With HSE06, we obtain for cesium tin bromide (I4/mcm) a calculated smallest direct gap of 1.158 eV.
Calculations on Mo₂CrNa₃O₆ (C2/m) with HSE06 (remark: not the ground state) yield a magnetic moment of 0.2 μB per atom.
Calculations on V₂SSe₂Te (P3m1) with r2SCAN+rVV10 yield a volume of 21 Å³ per atom.
Calculations on In2Te (R-3m) with PET-MAD-S 1.6 (machine-learned potential) yield a lowest optical phonon at the zone centre (negative if imaginary) of 46.99 cm⁻¹.
With DSH, we obtain for Mo₂W₂Te₅Se₃ (Pm) a calculated band gap of 1.2 eV.
With r2SCAN, we obtain for CdZnAs₂O₇ (Cc) (remark: doubtful: the cell and its end members may not have kept one structure) an energy of mixing from Zn2As2O7 and Cd2As2O7 in the C2/c structure of 9.701 meV/atom.
Calculations on Ba4NaCuO6 (C2/m) with HSE06 yield a bulk modulus of 73 GPa.
With PET-MAD-S 1.6 (machine-learned potential), we obtain for Zn2SbBr (I-42d) a formation energy of -0.4 eV per atom.
Calculations on Ba₂CsO₆At (R-3) with HISS yield a calculated smallest direct gap of 4.494 eV, a hole mass (harmonic mean over directions) of 1.647 m_e, a shear modulus (Hill average) of 19.10 GPa, a Young's modulus (Hill average) of 50.51 GPa, an elastic constant C11 of 94.76 GPa and an elastic constant C12 of 44.42 GPa.
Calculations on Zn6S5Te (P3m1) with PBEsol yield a shear modulus (Hill average) of 31.39 GPa, a Young's modulus (Hill average) of 82.13 GPa, an elastic constant C11 of 116.0 GPa, an elastic constant C12 of 52.31 GPa and an elastic constant C13 of 41.60 GPa.
With LDA, we obtain for SnHf₃O₈ (C2/m) a volume of 12 Å³ per atom.
Calculations on gallium(III) sulfide (Cm) with GW (G₀W₀@r2SCAN) yield a calculated band gap of 3.1 eV. Experimentally, Ga2S3 (Cc) has a band gap of 3.2 eV.
With r2SCAN+D4, we obtain for Na₂KRbSeS (Imm2) (remark: doubtful: it includes the strain energy of another functional's geometry) an energy of mixing from RbKNa2Se2 and RbKNa2S2 in the P4mm structure of 3.954 meV/atom.
With PET-MAD-S 1.6 (machine-learned potential), we obtain for BiSrBaF (P4/nmm) a volume of 33 Å³ per atom.
Calculations on PdMoNb (P4/nmm) ((001)-plane biaxial strain: +2%, cell clamped out of plane) with HSE06 (remark: without LO-TO splitting) yield a highest zone-center phonon of 268 cm⁻¹.
Calculations on PtRu₂Sc₃ (Cmmm) with PBEsol yield a phonon-limited resistivity at 300 K of 5 μΩ cm.
With r2SCAN, we obtain for HfNCl (R-3m) a formation energy of -2.1 eV per atom.
Calculations on solid hydrogen peroxide (HO) ((110)-plane biaxial strain: +2.4%) with HSE06+D3 yield a calculated smallest direct gap of 7.304 eV, an energy relative to the unstrained cell of 0.249 meV/atom and a mean in-plane stress, positive in tension of 0.826 GPa.
Calculations on NiAu₅ (P4/mmm) with EAM (force field) yield a volume of 16 Å³ per atom.
Calculations on Be5STe4 (R3m) (+1% biaxial strain in the (10-10) plane) with r2SCAN yield a volume of 21 Å³ per atom.
Calculations on CaIrCuZn (R3m) with PBEsol yield a density of 7.849 g/cm³, a mean distance to the nearest neighbour of 2.554 Å, a lattice constant a of 4.275 Å, a lattice constant c of 14.49 Å and a mean distance from the Ca site to its 14 nearest neighbours of 3.253 Å.
With SevenNet-l3i5 (machine-learned potential), we obtain for ZnAg₅Sr (I-4m2) a bulk modulus of 65 GPa.
With HSE06, we obtain for Mg₄Ba₂Se₅S (C2) a volume of 26 Å³ per atom.
With optB88-vdW, we obtain for SnPdBaSi₂ (I4mm) a density of states within about 0.2 eV of the Fermi level of 0.375 states/eV per atom.
With vdW-DF2, we obtain for Pt2AgZn (P4/mmm) (at 6 GPa) (remark: without LO-TO splitting) a highest zone-center phonon of 205 cm⁻¹.
With rMS-RPBEl, we obtain for AlB₃P₂As₂ (P3m1) a formation energy of -0.1 eV per atom.
With N12, we obtain for silver gallium selenide (Amm2) a calculated band gap of 0.0 eV. Measurements on AgGaSe2 (I-42d) find a band gap of 1.8 eV (powder, optical band gap).
Calculations on GaNi₂Ti₂ (Cmmm) with SevenNet-l3i5 (machine-learned potential) (remark: doubtful: it relaxed to a cell whose proportions differ from the given one's by over 8%) yield a volume of 14 Å³ per atom.
With MACE-MPA-0 (machine-learned potential), we obtain for GaB2Sb3 (P3m1) (remark: without LO-TO splitting) a highest zone-center phonon of 477 cm⁻¹.
Calculations on rhombohedral tungsten disulfide with HSE12s yield a calculated smallest direct gap of 2.222 eV. When WS2 (R3m) is measured, the smallest direct gap is 2.06 eV (3R, 77 K, A exciton transition energy, exciton binding not added).
Calculations on InV₂ (I4/mmm) (uniaxial [001] strain of +3%) with TM yield a calculated band gap of 0.0 eV.
With r2SCAN, we obtain for Au₂B (Pnnm) (remark: without LO-TO splitting) a highest zone-center phonon of 531 cm⁻¹.